Benchmark for Cs5Cu3I2Cl6 (Cmcm)

Volume: lab: 33.86 Å³/atom (300 K, diffraction) | calculated: r2SCAN+rVV10 32.45 Å³/atom
Band gap: lab: 3.74 eV (optical gap, orthorhombic, 1D chain structure, single crystal, optical measurement) | calculated: hybrid DFT (HSE06) 3.82 eV; r2SCAN+rVV10 2.65 eV